DFT results

Formula	Space group	Case	Theory	Remark	Result	lab value
MgPb4SSe4	#87	-	DFT-HSE06	-	a-axis length 9.453 Å; cell parameter along the c axis 6.091 Å; density 7.329 g/cc; ⟨dNN⟩ 2.820 Å; smallest first-neighbour distance of sulfur 2.901 Å; longest S–neighbour distance in the first coordination sphere 3.045 Å	-
N	#71	-	r2SCAN+D3(BJ)	doubtful: two programs disagree under rev-vdW-DF2	volume 19.5 A^3/atom	-
Mn4SnSe8	#166	ferromagnetic	DFT-HSE06	-	max. atomic spin moment ms 4.228 Bohr magnetons	-
BaLaO	#129	-	AM05	-	density of states within about 0.2 eV of the Fermi energy 1.322 states/eV per atom	-
SrRuFeO6	#163	-	B3LYP	doubtful: it includes the strain energy of another functional's geometry	energy relative to the P312 ordering -0.577 meV atom⁻¹	-
SbInF6	#148	-	DFT-r2SCAN	doubtful	CBM effective mass 0.61 m₀	-
IrSeSO8	Cm	-	r2SCAN+D3(BJ)	-	net magnetization 0.09 μ_B/atom	-
C4HN5	#14	at 2 GPa	HSE06+D3(BJ)	-	calculated min. direct gap 4.941 eV	-
YCuPb	#194	-	SevenNet-0 (machine-learned potential)	-	lowest zone-center optical phonon frequency (negative if imaginary) -87.34 cm-1	-
SrMn2Te3	P-3m1	-	PET-OMat-S (machine-learned potential)	not the ground state	Hill shear modulus 21.16 GPa; Hill-averaged Young's modulus 54.17 GPa; C11 66.66 GPa; C12 27.14 GPa; C13 27.64 GPa; C33 71.00 GPa	-
Ti4InN2S	#187	-	DFT-HSE06	-	formation energy from the elements -1.43 eV per atom	-
Ni3Pd3AgBi	Amm2	spins alternating (001) planes	HISS	-	max. atomic spin moment ms 0.980 Bohr magnetons	-
Mn3Cu2Mg3	#71	-	PET-OMat-S (machine-learned potential)	without LO-TO splitting	maximum zone-center phonon frequency (no LO-TO splitting) 308 cm-1	-
tetragonal LaVO4	-	-	DFT-r2SCAN	-	a-axis length 7.462 Å; cell parameter along the c axis 6.550 Å; density 4.623 g/cc; ⟨dNN⟩ 1.841 Å; smallest first-neighbour distance of oxygen 1.716 Å; longest O–neighbour distance in the first coordination sphere 1.716 Å	a = 7.458, c = 6.542 Å (X-ray diffraction)
BaSrZr2O6	R3m	at 20 GPa	HISS+SOC	doubtful: the cell's symmetry or starting geometry may have kept it from a lower structure	calculated min. direct gap 5.871 eV	-
Ge6Si5C3	Cm	+1% uniaxial strain along [001]	SevenNet-0 (machine-learned potential)	doubtful: it relaxed to a cell whose proportions differ from the given one's by over 8%	E_strain 0.400 meV atom⁻¹; σ (uniaxial, tension positive) 0.760 GPa	-